Formula	Space group	System	Method	Remark	Result	experiment
orthorhombic barium titanate	Amm2, no. 38	+1% uniaxial strain along [010]	rigid-ion Morse (force field)	doubtful	elastic strain energy 0.870 meV atom⁻¹; stress along the uniaxial loading direction (positive for tension) 2.208 GPa	-
tetragonal SrAgSeBr	P4/nmm, no. 129	-	PBE	-	theoretical density 5.499 g cm⁻³; mean distance to the closest neighbouring atom 2.950 angstrom; length of lattice vector a 4.778 angstrom; unit-cell edge length c 9.377 angstrom; average Br-site bond length (4 nearest neighbors) 3.089 angstrom	-
L12 TaCo3	-	+1.5% biaxial strain in the (111) plane	EAM (force field)	-	volume 13 Å^3/atom	unstrained TaCo3 (Pm-3m): volume 12.36 Å³/atom (diffraction)
LiF	Fm-3m	-	MACE-MPA-0+D3(BJ) (machine-learned potential)	-	volume 8 Å^3/atom	volume 8.17 Å³/atom (diffraction)
HfTiO4	P-4m2	on the lattice of HfZrO4	r²SCAN+SOC	without LO-TO splitting	ω_max(Γ) 632 1/cm	-
monoclinic HfNbN2	C2/m, no. 12	C2/m order	PBEsol	-	DOS near EF (about ±0.4 eV) 0.361 states/eV per atom; total energy with respect to the Cm-ordered phase -5.556 meV atom⁻¹	-
CrB-type calcium monosilicide	-	-	r2SCAN	-	DOS near EF (about ±0.2 eV) 0.370 states/eV per atom; melting temperature Tm 1595 K	melting point 1597 K
tetragonal Mn4H5	P-42m, no. 111	-	TPSS	-	magnetization M 1.4 Bohr magnetons per atom	-
Pt2Ti2GeSi3	Pm	-	PBEsol	-	volume 15 Å^3/atom	-
orthorhombic Ga2AlAs3	Imm2, no. 44	-0.8% biaxial strain in the (001) plane	LDA	-	computed minimum direct energy gap 0.692 eV	-
rhombohedral Mg2GeZnO4	R3m, no. 160	on the lattice of Mg2CdZnO4	PBE	-	mean distance to the closest neighbouring atom 2.172 angstrom; average Ge-site bond length (6 nearest neighbors) 2.363 angstrom	-
rhombohedral ordered Mg0.4Zn0.6S	R3m, no. 160	-3% biaxial strain in the (0001) plane	PET-MAD-S 1.6+D3(BJ) (machine-learned potential)	-	volume 20 Å^3/atom	-